DFT results

MACE-MPA-0 (machine-learned potential) gives SrTiO<sub>2</sub> (R3m, rhombohedral) a shear modulus (Hill average) of 29.87 GPa, a Young's modulus (Hill average) of 79.72 GPa, an elastic constant C11 of 138.4 GPa, an elastic constant C12 of 88.81 GPa, an elastic constant C13 of 38.51 GPa and an elastic constant C33 of 125.7 GPa.
PET-OMat-S (machine-learned potential) predicts that FeCoMn<sub>2</sub> (F-43m, cubic) has a shear modulus (Hill average) of 61.05 GPa, a Young's modulus (Hill average) of 163.8 GPa, an elastic constant C11 of 199.3 GPa, an elastic constant C12 of 159.5 GPa, an elastic constant C44 of 123.5 GPa and a Poisson's ratio (Hill average) of 0.342.
PET-MAD-S 1.6 (machine-learned potential) predicts that Mg2PCl (P3m1) has a shear modulus (Hill average) of 21.25 GPa, a Young's modulus (Hill average) of 56.36 GPa, an elastic constant C11 of 98.01 GPa, an elastic constant C12 of 37.15 GPa, an elastic constant C13 of 26.49 GPa and an elastic constant C33 of 109.5 GPa.
GGA-PBEsol predicts that ordered In<sub>0.25</sub>Ga<sub>0.75</sub>As (P-4m2, tetragonal) has a shear modulus (Hill average) of 36.79 GPa, a Young's modulus (Hill average) of 92.47 GPa, an elastic constant C11 of 119.2 GPa, an elastic constant C12 of 25.70 GPa, an elastic constant C13 of 45.87 GPa and an elastic constant C33 of 97.09 GPa.
GGA-PBEsol predicts that carborundum (SiC) (P3m1, trigonal) has a shear modulus (Hill average) of 186.1 GPa, a Young's modulus (Hill average) of 436.1 GPa, an energy relative to the P63mc structure of 1.01 meV/atom, a Poisson's ratio (Hill average) of 0.172 and a Vickers hardness (empirical estimate) of 28.09 GPa. In experiments on SiC (phase not stated), the Poisson's ratio is 0.19 (298 K) and the Knoop hardness is 2600 kgf/mm² (298 K). In experiments on SiC (α, P63mc), the shear modulus is 200 GPa and the Young's modulus is 480 GPa (ceramic, hot-pressed).
PET-OMat-S (machine-learned potential) predicts that KEuAu<sub>2</sub>As<sub>2</sub> (P-3m1, trigonal) has a shear modulus (Hill average) of 19.58 GPa, a Young's modulus (Hill average) of 50.69 GPa, an elastic constant C11 of 103.1 GPa, an elastic constant C12 of 53.68 GPa, an elastic constant C13 of 16.59 GPa and an elastic constant C33 of 43.47 GPa.
SevenNet-0 (machine-learned potential) gives NaScF4 (R-3m) a shear modulus (Hill average) of 28.02 GPa, a Young's modulus (Hill average) of 72.86 GPa, an elastic constant C11 of 114.1 GPa, an elastic constant C12 of 60.35 GPa, an elastic constant C13 of 33.85 GPa and an elastic constant C33 of 80.67 GPa.
MACE-MPA-0 (machine-learned potential) gives Y2RhZn (P4/mmm) a shear modulus (Hill average) of 33.99 GPa, a Young's modulus (Hill average) of 89.25 GPa, an elastic constant C11 of 125.5 GPa, an elastic constant C12 of 62.00 GPa, an elastic constant C13 of 57.93 GPa and an elastic constant C33 of 110.6 GPa.
PET-OMAD-S (machine-learned potential) predicts that In<sub>3</sub>PAs<sub>2</sub> (I-4m2, tetragonal) has a shear modulus (Hill average) of 26.67 GPa, a Young's modulus (Hill average) of 69.03 GPa, an elastic constant C11 of 98.41 GPa, an elastic constant C12 of 24.76 GPa, an elastic constant C13 of 44.55 GPa and an elastic constant C33 of 78.69 GPa.
Stillinger-Weber (force field) predicts that CdHgSeTe (P3m1, trigonal) has a shear modulus (Hill average) of 19.50 GPa, a Young's modulus (Hill average) of 51.36 GPa, an elastic constant C11 of 74.46 GPa, an elastic constant C12 of 35.41 GPa, an elastic constant C13 of 30.77 GPa and an elastic constant C33 of 77.19 GPa.
MACE-MPA-0+D3(BJ) (machine-learned potential) predicts that Ga<sub>4</sub>TeSe<sub>2</sub>S (P3m1, trigonal) has a shear modulus (Hill average) of 16.88 GPa, a Young's modulus (Hill average) of 42.87 GPa, an elastic constant C11 of 70.65 GPa, an elastic constant C12 of 20.38 GPa, an elastic constant C13 of 13.50 GPa and an elastic constant C33 of 49.07 GPa.
GGA-PBEsol gives cubic tripotassium bismuthide a shear modulus (Hill average) of 6.80 GPa, a Young's modulus (Hill average) of 17.36 GPa, an elastic constant C11 of 15.90 GPa, an elastic constant C12 of 11.51 GPa and an elastic constant C44 of 13.81 GPa.
LDA gives alpha-germanium(II) selenide (Pnma, orthorhombic) a shear modulus (Hill average) of 24.09 GPa, a Young's modulus (Hill average) of 59.86 GPa and a Poisson's ratio (Hill average) of 0.242.
GGA-PBEsol predicts that wurtzite AlN (P63mc) has a shear modulus (Hill average) of 119.1 GPa, a Young's modulus (Hill average) of 298.2 GPa, an elastic constant C11 of 378.7 GPa, an elastic constant C12 of 136.4 GPa and an elastic constant C13 of 106.6 GPa. In the lab, it shows a shear modulus of 135 GPa (isotropic average of measured elastic constants), a Young's modulus of 320 GPa (ceramic), a C11 of 410.5 GPa (single crystal, 300 K), a C12 of 149 GPa and a C13 of 100 GPa.
MACE-MPA-0 (machine-learned potential) gives Sc<sub>2</sub>ZnSnO<sub>6</sub> (P-6m2, hexagonal) a shear modulus (Hill average) of 23.46 GPa, a Young's modulus (Hill average) of 66.79 GPa, an elastic constant C11 of 186.6 GPa, an elastic constant C12 of 173.4 GPa, an elastic constant C13 of 113.8 GPa and an elastic constant C33 of 164.7 GPa.
GGA-PBEsol predicts that cubic perovskite PbSnO3 (Pm-3m) has a shear modulus (Hill average) of 82.73 GPa, a Young's modulus (Hill average) of 207.5 GPa, an elastic constant C11 of 256.2 GPa, an elastic constant C12 of 82.99 GPa and an elastic constant C44 of 80.24 GPa.
EAM (force field) gives L12 Pt3Fe (Pm-3m) (remark: not the ground state) a shear modulus (Hill average) of 78.42 GPa, a Young's modulus (Hill average) of 214.9 GPa, an elastic constant C11 of 346.4 GPa, an elastic constant C12 of 239.4 GPa and an elastic constant C44 of 101.3 GPa.
SevenNet-0 (machine-learned potential) predicts that BiRuTi<sub>2</sub>O<sub>6</sub> (R3, rhombohedral) has a shear modulus (Hill average) of 31.59 GPa, a Young's modulus (Hill average) of 87.54 GPa, an elastic constant C11 of 167.8 GPa, an elastic constant C12 of 109.8 GPa, an elastic constant C13 of 105.0 GPa and an elastic constant C33 of 170.3 GPa.
PET-OMat-S (machine-learned potential) gives ordered IrGe<sub>0.25</sub>Si<sub>0.75</sub> (R3, rhombohedral) a shear modulus (Hill average) of 75.33 GPa, a Young's modulus (Hill average) of 203.5 GPa, an elastic constant C11 of 333.9 GPa, an elastic constant C12 of 177.2 GPa, an elastic constant C13 of 172.8 GPa and an elastic constant C33 of 331.2 GPa.
LDA gives Cd2SSe (P3m1) a shear modulus (Hill average) of 15.00 GPa, a Young's modulus (Hill average) of 41.93 GPa, an elastic constant C11 of 89.07 GPa, an elastic constant C12 of 60.79 GPa and an elastic constant C13 of 52.63 GPa.
SevenNet-0 (machine-learned potential) gives Y2Si3P4O3 (P-421m) a shear modulus (Hill average) of 27.97 GPa, a Young's modulus (Hill average) of 75.19 GPa, an elastic constant C11 of 121.5 GPa, an elastic constant C12 of 65.94 GPa, an elastic constant C13 of 59.68 GPa and an elastic constant C33 of 111.8 GPa.
PET-OMat-S (machine-learned potential) predicts that EuSiN2 (P3m1) has a shear modulus (Hill average) of 67.34 GPa, a Young's modulus (Hill average) of 168.7 GPa, an elastic constant C11 of 174.0 GPa, an elastic constant C12 of 56.37 GPa, an elastic constant C13 of 75.64 GPa and an elastic constant C33 of 298.6 GPa.
SevenNet-l3i5 (machine-learned potential) predicts that MgO (P63mc) has a shear modulus (Hill average) of 46.93 GPa, a Young's modulus (Hill average) of 124.0 GPa, an elastic constant C11 of 183.8 GPa, an elastic constant C12 of 96.86 GPa, an elastic constant C13 of 71.02 GPa and an elastic constant C33 of 193.4 GPa. When MgO (NaCl type, Fm-3m) is measured, the Young's modulus is 310 GPa (polycrystal). When MgO (periclase, Fm-3m) is measured, the shear modulus is 129.4 GPa (298 K, Voigt-Reuss-Hill average).
PET-MAD-S 1.6 (machine-learned potential) gives Mg2Cd2SeTe3 (R3m) a shear modulus (Hill average) of 13.13 GPa, a Young's modulus (Hill average) of 35.36 GPa, an elastic constant C11 of 59.45 GPa, an elastic constant C12 of 28.94 GPa, an elastic constant C13 of 26.14 GPa and an elastic constant C33 of 65.02 GPa.
PET-OMat-S (machine-learned potential) gives Mo<sub>2</sub>Ti<sub>2</sub>Si<sub>3</sub>Ge (Pm, monoclinic) a shear modulus (Hill average) of 70.00 GPa and a Young's modulus (Hill average) of 181.8 GPa.
MACE-MPA-0 (machine-learned potential) gives ordered Mg<sub>0.2</sub>Cd<sub>0.8</sub>O (R3m, rhombohedral) a shear modulus (Hill average) of 20.73 GPa, a Young's modulus (Hill average) of 57.83 GPa, an elastic constant C11 of 120.4 GPa, an elastic constant C12 of 67.92 GPa, an elastic constant C13 of 73.61 GPa and an elastic constant C33 of 165.7 GPa.
SevenNet-l3i5 (machine-learned potential) gives CSn<sub>9</sub> (I-4, tetragonal) a shear modulus (Hill average) of 9.33 GPa, a Young's modulus (Hill average) of 26.17 GPa, an elastic constant C11 of 54.73 GPa, an elastic constant C12 of 38.29 GPa, an elastic constant C13 of 39.89 GPa and an elastic constant C33 of 55.08 GPa.
PET-OMat-S (machine-learned potential) gives CoZnO<sub>2</sub> (Cm, monoclinic) a shear modulus (Hill average) of 39.35 GPa, a Young's modulus (Hill average) of 107.0 GPa, a Poisson's ratio (Hill average) of 0.359, a longitudinal speed of sound in a polycrystal of 5.834 km/s, a transverse speed of sound in a polycrystal of 2.735 km/s and an elastic Debye temperature of 396.7 K.
GGA-PBEsol gives wurtzite boron monophosphide (P6<sub>3</sub>mc, hexagonal) a shear modulus (Hill average) of 163.8 GPa, a Young's modulus (Hill average) of 371.8 GPa, an elastic constant C11 of 412.7 GPa, an elastic constant C12 of 63.31 GPa and an elastic constant C13 of 28.20 GPa. When BP (F-43m) is measured, the shear modulus is 136 GPa and the Young's modulus is 324 GPa.
MACE-MPA-0 (machine-learned potential) predicts that TaTiGe<sub>2</sub>Si<sub>2</sub> (F222, orthorhombic) has a shear modulus (Hill average) of 117.9 GPa and a Young's modulus (Hill average) of 287.2 GPa.
GFN1-xTB (tight binding) gives aluminium arsenide (AlAs) a shear modulus (Hill average) of 27.43 GPa, a Young's modulus (Hill average) of 72.35 GPa, an energy relative to the Pa-3 structure of -17.55 meV/atom, a Poisson's ratio (Hill average) of 0.319, a Vickers hardness (empirical estimate) of 4.141 GPa and a longitudinal speed of sound in a polycrystal of 5.145 km/s. Experimentally, AlAs (F-43m) has a shear modulus of 44 GPa, a Young's modulus of 116 GPa, a Poisson's ratio of 0.27, a microindentation hardness of 500 kgf/mm² (sphalerite) and a longitudinal speed of sound of 5.7 km/s (approximate, derived from GaAs/AlAs superlattice line frequencies with elastic model, along growth axis, Raman folded acoustic phonons).
MACE-MPA-0 (machine-learned potential) gives MoSi6VZr (P2) a shear modulus (Hill average) of 122.7 GPa, a Young's modulus (Hill average) of 300.2 GPa, a Poisson's ratio (Hill average) of 0.224, a longitudinal speed of sound in a polycrystal of 8.083 km/s, a transverse speed of sound in a polycrystal of 4.822 km/s and an elastic Debye temperature of 655.9 K.